DFT results

Formula; Space group; System; Method; Remark; Result; measured
ZnSnO2; No. 107; -; PBEsol+D3(BJ); -; conduction-band effective mass 0.24 m0; -
antifluorite dicalcium germanide; -; ε_biax = +1.5% in the (001) plane; PBE; doubtful; static ε_r 20; -
GaSnB2; R-3m; at 7.5 GPa; PBE; -; atomic volume 13 Å³ per atom; -
AlPS4; P-42c; +1.6% biaxial strain in the (001) plane; PET-MAD-S 1.6+D3(BJ) (machine-learned potential); -; atomic volume 24 Å³ per atom; unstrained AlPS4 (P222): volume 23.99 Å³/atom (diffraction)
ScB3N4; No. 187; in the AlB3N4 lattice; PBE+D3(BJ); -; DOS near E_F (about ±0.2 eV) 0.225 states/eV per atom; -
wurtzite aluminum nitride; No. 186; +3.6% biaxial strain parallel to (0001), zero out-of-plane strain; PBEsol; without LO-TO splitting; highest optical phonon frequency at Γ 669 1/cm; AlN (F-43m): highest zone-centre phonon 646 cm⁻¹ (film, infrared spectroscopic ellipsometry)
WVO4; No. 65; -; r2SCAN; doubtful: it includes the strain energy of another functional's geometry; enthalpy of formation -2.4 eV atom⁻¹; -
NbTi3O8; No. 10; -; PBEsol; -; atomic volume 11 Å³ per atom; -
Mn4P; Pm-3m; -; PBE; not the ground state; "volumetric mass density 5.198 g/cm^3; ⟨d_NN⟩ 2.334 angstrom; unit-cell parameter a 4.311 angstrom; average nearest-neighbor distance at the 6-coordinate P site 2.155 angstrom"; -
HfSSe; -; 2D form, uniaxial strain of +1.6% parallel to the shortest primitive vector, no Poisson relaxation; SevenNet-0 (machine-learned potential); -; wavenumber of the lowest-lying optical phonon at the Brillouin zone centre (negative if imaginary) 51.31 1/cm; -
PbCoF5; No. 14; -; PBE+U; -; atomic volume 16 Å³ per atom; -
GeWO5; No. 51; -; PBE; -; enthalpy of formation -1.7 eV atom⁻¹; -